Simulation summary

## tetragonal Ca2TiZrO6 (#123)
r2SCAN meta-GGA results
mean electron effective mass: 0.64 m_e

## alpha-AuO2F6
r2SCAN+D3(BJ) results
remark: doubtful: the average over energy may be far from the value at the Fermi level itself, and can even change the other way
density of states within about 0.2 eV of the Fermi level: 0.704 states/eV per atom

## cubic Pt3Al
DFT (PBEsol) results
density of states within about 0.2 eV of the Fermi level: 0.656 states/eV per atom
mean Fermi velocity: 3.854 10⁵ m/s

## orthorhombic ordered Mg0.25Zn0.75O (#25)
HSE06@PBE results
computed band gap: 2.9 eV
measured: Mg0.25Zn0.75O (alloy, wurtzite, P63mc): band gap 3.8 eV (film, 300 K, optical absorption)

## tetragonal KBiHf2O6 (#123)
DFT (PBEsol) results
computed band gap: 2.2 eV

## orthorhombic ordered Zr0.25Ti0.75N (#65), uniaxially strained by +1% along [100]
CHGNet 0.3.0 (machine-learned potential) results
energy relative to the unstrained cell: 0.504 meV/atom
uniaxial stress, positive in tension: 1.544 GPa

## monoclinic HfCoPt2Si4 (#6)
DFT (PBEsol) results
volume: 14 Å³/atom

## monoclinic CoPd3Ge2Si2 (#6)
DFT (PBE) results
mean distance from the Pd site to its 10 nearest neighbours: 2.703 Å

## Pd2NBr (P42)
optB88-vdW results
density of states within about 0.4 eV of the Fermi level: 0.602 states/eV per atom

## monoclinic Cd4SSeTe2 (#6)
DFT (PBE) results
remark: doubtful: it includes the strain energy of another functional's geometry
formation energy: -0.5 eV/atom

## rutile hafnium dioxide (#136), under 9 GPa pressure
DFT (PBEsol) results
volume: 12 Å³/atom
measured: HfO2 (P21/c) at ambient pressure: volume 11.53 Å³/atom (diffraction)

## tetragonal LaIrSi3 (#107), (001) in-plane biaxial strain of -1%
DFT-LDA results
volume: 17 Å³/atom
measured: unstrained LaIrSi3 (I4mm): volume 17.99 Å³/atom (diffraction)